Calculated properties

| Compound | Symmetry | Case | Functional | Cell volume per atom [A^3/atom] | observed |
|---|---|---|---|---|---|
| LaCr3Sn | P4/nmm, No. 129 | - | r²SCAN | 21 | - |
| Ti2NbV | Imm2, No. 44 | - | r²SCAN | 17 | - |
| Fe4Ni2Pt | Cmmm | - | r²SCAN | 12 | - |
| BiB2Se6 | P-1, No. 2 | - | r2SCAN+rVV10 | 28 | - |
| Nb2VN3 | P-3m1, No. 164 | - | GGA-PBEsol | 10 | - |
| In2GeS5 | P-1, No. 2 | - | r2SCAN+rVV10 | 22 | - |
| BaSrCu2S3 | P2_1, No. 4 | - | r²SCAN | 23 | - |
| SrTi3Au5 | P2_1/m, No. 11 | - | r²SCAN | 20 | - |
| TiOF2 | Imma, No. 74 | - | r2SCAN+rVV10 | 11 | - |
| perovskite YGaO3 | - | - | r²SCAN | 11 | - |
| Fe2Rh3Si | P4/nmm, No. 129 | - | r²SCAN | 13 | - |
| Pd2Se3 | P-31m, No. 162 | non-spin-polarized | r2SCAN+rVV10 | 20 | - |
| TaBeB | I4_1md, No. 109 | - | r²SCAN | 10 | - |
| EuCuO2 | R-3m | - | r²SCAN | 16 | volume 16.23 Å³/atom (diffraction) |
| Rh3SbTe5 | Pnma, No. 62 | - | r2SCAN+rVV10 | 23 | - |
| SrYSnSb3 | P4mm, No. 99 | - | r²SCAN | 30 | - |
| NiCu3Au4 | P4/mmm | - | r²SCAN | 14 | - |
| Ge2WO7 | P-1, No. 2 | - | r2SCAN+rVV10 | 11 | - |
| Sr5GeP2 | Cmcm | no spin | r²SCAN | 31 | - |
| MgNi4S5 | Amm2, No. 38 | non-spin-polarized | r2SCAN+rVV10 | 15 | - |
| Ag2GaAlS4 | I-4, No. 82 | - | r²SCAN | 21 | - |
| VO2 | C2/c, No. 15 | - | r2SCAN+U | 12 | VO2 (P21/c): volume 9.84 Å³/atom (diffraction) |
| CuSiO | C2, No. 5 | - | r²SCAN | 14 | - |
| SmYMn2AlGe2Si | Amm2, No. 38 | - | r²SCAN | 19 | - |
| Sr3PbSe4 | Pm-3m | - | r2SCAN+rVV10 | 30 | - |
| AlF | P4/nmm, No. 129 | - | r²SCAN | 12 | - |
| Sr7Ga4TiTa4O24 | P1, No. 1 | - | r²SCAN | 12 | - |
| Fe2PdAg | R-3m | - | r²SCAN | 14 | - |
| CuTiSe2 | P3m1, No. 156 | - | r2SCAN+rVV10 | 19 | - |
| Na10Ni7Al12O36 | C2/m, No. 12 | - | r²SCAN | 10 | - |
| CaMg3Cd2Bi4 | C2/m, No. 12 | - | r2SCAN+rVV10 | 29 | - |
| BaAgZnO3 | Amm2, No. 38 | - | r²SCAN | 15 | - |